Simulation summary

Ba1 Ge1 Mg1 O4 in P6_3, hexagonal by hybrid DFT (HSE06) => calculated band gap 5.2 eV
monoclinic lithium carbonate by DFT (r2SCAN) => calculated band gap 5.8 eV [observed: optical gap = 7.5 eV (roughly, between 7.1 and 7.6 eV by the onset's assumed shape, at 295 K, by reflection electron energy loss spectroscopy)]
rock-salt LiCl in Fm-3m by DFT (r2SCAN) => calculated band gap 7.3 eV [observed: band gap = 9.4 eV]
B1 Ba1 Mg1 O5 Y1 in P4bm, tetragonal, start: r²SCAN by GW (G₀W₀@r2SCAN) => calculated band gap 6.3 eV
Al2 Ba1 O5 Sr1 in P4/mmm, tetragonal by hybrid DFT (HSE06) => calculated band gap 3.3 eV
diaspore (aluminium oxyhydroxide) in Pnma, orthorhombic by hybrid DFT (HSE06) => calculated band gap 7.6 eV
manganese arsenide in P3m1, trigonal by DFT (r2SCAN) => calculated band gap 0.0 eV [observed: MnAs (P63/mmc): band gap = 0 eV (a metal, no gap)]
As2 Fe1 Mg1 Na1 in P3m1, trigonal by DFT (r2SCAN) => calculated band gap 0.6 eV
PrMnSiH in P4/nmm by DFT (r2SCAN) (remark: 4f levels left out) => calculated band gap 0.0 eV